Simulation summary

compound	space group	system	theory	result	expt.
Mg₃₈GeO₄₀	P1, no. 1	elements: metals	HSE06	E_form of the lowest-energy stoichiometric antisite pair 0.05 eV	-
Ba6Au2Sc2HfO10	I4/mmm	-	r2SCAN	ΔHf -2.89 eV atom⁻¹	-
GaAgSi₃H₂Br₃	C2/m, no. 12	carriers: holes	HSE06	hole mass mh along the lowest-mass direction with the HSE06 hybrid functional 0.36 m0; assured hole density-of-states effective mass (HSE06) 1.22 m0; hole Fermi surface complexity factor (HSE06) 3.1; assured Nv*K* for holes (HSE06) 3.1; smallest HSE06 direct gap between the top two valence bands near the band edge 0.04 eV	-
FeNb₈Si₃	P422, no. 89	-	r2SCAN	theoretical density 7.53 g/cm^3; decomposition energy (negative if stable) 24 meV/atom; cohesive energy 6.32 eV atom⁻¹; D(EF) 0.84 per eV per atom	-
rhombohedral Bi₂Se₃	-	-	r²SCAN+rVV10	rigidity modulus 20 GPa; modulus of elasticity 51 GPa	Bi2Se3 (R-3m): Young's modulus 70 GPa (film, on c-plane sapphire, approximate, Berkovich nanoindentation)
Ga₇MnAg₈O₈S₈	P1, no. 1	-	r²SCANh	net magnetization 0.12 μ_B/atom	-
SbF₅	C2/c, no. 15	-	the study of doping limits (r²SCAN+rVV10, against HSE06's band edges)	EC − EF at the n-type doping limit 0.67 eV; p-type doping limit relative to the valence band maximum -0.05 eV	-
ScTlSe₂	R-3m, no. 166	(0001) surface plane	r²SCAN+rVV10	ionization potential 3.97 eV	-
MgCu₅Ba₆Li₅Ge₄Si₂S₂₄	P1, no. 1	-	r2SCAN	bulk modulus B0 46 GPa	-
NbOF3	Imm2	-	HSE06	theoretical smallest direct gap 5.67 eV; theoretical Eg (with SOC) 5.23 eV	-
Ir₈Sc₇K₁₅O₃₀	C2/m, no. 12	-	HSE06	ΔHf -1.87 eV atom⁻¹	-
Ag2MgHfO4	P2/m	-	r2SCAN	rigidity modulus 39 GPa; modulus of elasticity 106 GPa	-
Mg₁₀Sb₂Te₇	R-3m, no. 166	-	r²SCAN+rVV10	bulk modulus B0 50 GPa	-
PdTlO₂	Imma, no. 74	-	PBEsol	ΔHf -0.63 eV atom⁻¹	-
TaLaO₄	Cmc2₁, no. 36	-	HSE06	atomic volume 13.7 Å^3/atom	volume 13.63 Å³/atom (diffraction)
K9Sb3H5F	P4mm	-	r²SCAN+rVV10	atomic volume 25.9 Å^3/atom	-
TlCl	Pnma, no. 62	-	r²SCAN+rVV10	ΔHf -1.20 eV atom⁻¹	TlCl (Pm-3m): formation enthalpy -204.9 kJ/mol (298 K)
Sr2LaAlO5	Pbcm	-	r²SCAN+U ΔSCF, scaled to measurement	estimated E_abs (Ce³⁺, lowest 4f→5d) 2.88 eV	-
Na₄Ga₃Ge₃O₁₂BH₄	P-43n, no. 218	-	r2SCAN	ΔHf -1.65 eV atom⁻¹	-
W₄Ni₂O₁₁Te₂	I4/mmm, no. 139	-	r2SCAN	rigidity modulus 73 GPa; modulus of elasticity 185 GPa	-
Cd₄Te₃Se	Pmn2₁, no. 31	-	r2SCAN	net magnetization 0.00 μ_B/atom	-
Ba3ScNbO6Br	P4/nmm	-	r²SCAN+rVV10	atomic volume 17.0 Å^3/atom	-
Ti3Ta22Hg5	P4	-	r2SCAN	atomic volume 18.4 Å^3/atom	-
Al₄La₄BaLi₁₀SiO₂₀	Cm, no. 8	-	PBEsol ΔSCF, scaled to measurement	estimated E_abs (Ce³⁺, lowest 4f→5d) 3.25 eV	-